First-principles data

O_{i}^{0} in ordered Mg0.5Cd0.25Zn0.25Se (space group P3m1) (32-atom cell) was studied in DFT (PBEsol), where its calculated largest Eg near the Fermi energy equals 1.283 eV and its calculated occupied-unoccupied gap equals 1.283 eV.
Within hybrid DFT (HSE06), Co substituting for Fe in Bi2FeAlO6 (space group R-3) (1 in 4) (remark: not the ground state) is found to have a calculated largest Eg near the Fermi energy of 2.159 eV, a calculated occupied-unoccupied gap of 2.159 eV, a total magnetization of the cell of 19 Bohr magnetons and a maximum site-projected spin moment of 4.186 Bohr magnetons.
Within DFT (PBEsol), Se_{Ge} in CaIrO3-type magnesium metagermanate (1 in 6) is found to have a calculated largest Eg near the Fermi energy of 2.279 eV and a calculated occupied-unoccupied gap of 2.279 eV. When undoped MgGeO3 (Pbca) is measured, the optical gap is 5.68 eV (polycrystal, 295 K, diffuse reflectance).
A vanadium dopant on a tin site in K2NiF4-type barium orthostannate (1 in 5) was studied in DD-RSH-CAM, where its calculated largest Eg near the Fermi energy equals 5.905 eV, its calculated occupied-unoccupied gap equals 5.905 eV, its total magnetization of the cell equals 1 Bohr magnetons and its maximum site-projected spin moment equals 0.890 Bohr magnetons.
Cl_{S} (site 1 of 3) in wurtzite-stannite CZGS (space group Pmn21) (1 in 16) was studied in CAM-B3LYP (remark: doubtful), where its calculated largest Eg near the Fermi energy equals 3.539 eV. Experimentally, undoped Cu2ZnGeS4 (orthorhombic, Pmn21) has a band gap of 2.04 eV.
Se_{O} (3-fold site) in β-silver gallium oxide (1 in 16) was studied in hybrid DFT (HSE06), where its calculated largest Eg near the Fermi energy equals 1.171 eV and its calculated occupied-unoccupied gap equals 1.171 eV. Experiment gives undoped AgGaO2 (β, cristobalite structure, Pna21) a band gap of 2.18 eV.
YCuO3 (space group Pbcm) was studied in LDA+U, where its calculated largest Eg near the Fermi energy equals 0.990 eV and its calculated occupied-unoccupied gap equals 0.990 eV.
B2 Nb1 O6 Rb1 (space group Pmn21) was studied in MS0, where its calculated largest Eg near the Fermi energy equals 3.747 eV and its calculated occupied-unoccupied gap equals 3.747 eV.